monoclinic KCrSn3O8 (Cm, monoclinic) by PBE+U => largest local magnetic moment (spin contribution) 2.960 μ_B
Si3Sb4 (P31c) by DFT-PBEsol => heat of formation 0.31 eV/atom
cubic TiPt3 (Pm-3m, cubic), lattice parameters set to TiCo3 values by DFT-PBEsol => average distance from each atom to its closest neighbor 2.505 Å, average distance from the Pt site to its 12 nearest neighbors 2.505 Å
rhombohedral AgAsO3 (R3m, rhombohedral) by GW (G₀W₀@PBE) => computed E_g^dir 1.810 eV
rock-salt CsCl (Fm-3m), +1% biaxial strain in the (001) plane by GLLB-SC => computed E_g^dir 9.450 eV [measured: unstrained CsCl (Pm-3m): band gap = 8.3 eV]
orthorhombic Fe2CoPt (Pmm2, orthorhombic), biaxial ε_∥ = +0.8%, (001) plane by DFT-PBE => density of states within about 0.4 eV of the Fermi energy 0.690 states/eV per atom, spin polarization near the Fermi level -54.05 %, largest local magnetic moment (spin contribution) 2.891 μ_B
tetragonal BaZnAsF (P4/nmm, tetragonal), -1.6% strain applied along the [100] axis by DFT (r2SCAN) => strain energy 1.653 meV per atom, stress along the uniaxial loading direction (positive for tension) -1.565 GPa
orthorhombic MnRu3Pt2Pd2 (Pmmm, orthorhombic) by DFT-PBE (remark: not the ground state) => density of states within about 0.2 eV of the Fermi energy 1.204 states/eV per atom, spin polarization near the Fermi level 21.35 %, largest local magnetic moment (spin contribution) 2.108 μ_B
molybdenum disulphide, nanosheet, uniaxial strain of +1.6% in the sheet plane, transverse to the shortest primitive vector by DFT-PBE => CBM depth below vacuum 4.40 eV
monoclinic Sn4S3Se (C2/m, monoclinic) by DFT (r2SCAN) => crystallographic density D_x 5.355 g/cm³, average distance from each atom to its closest neighbor 2.908 Å, a-axis lattice constant 13.76 Å, b 4.147 Å, cell length c 7.173 Å, angle β between the conventional lattice vectors a and c 99.92 deg
orthorhombic GaAlP2 (Pmc21, orthorhombic) by PET-OMAD-S (machine-learned potential) => heat of formation -0.48 eV/atom
niobium ditelluride, nanosheet by DFT-PBEsol => work function φ 5.09 eV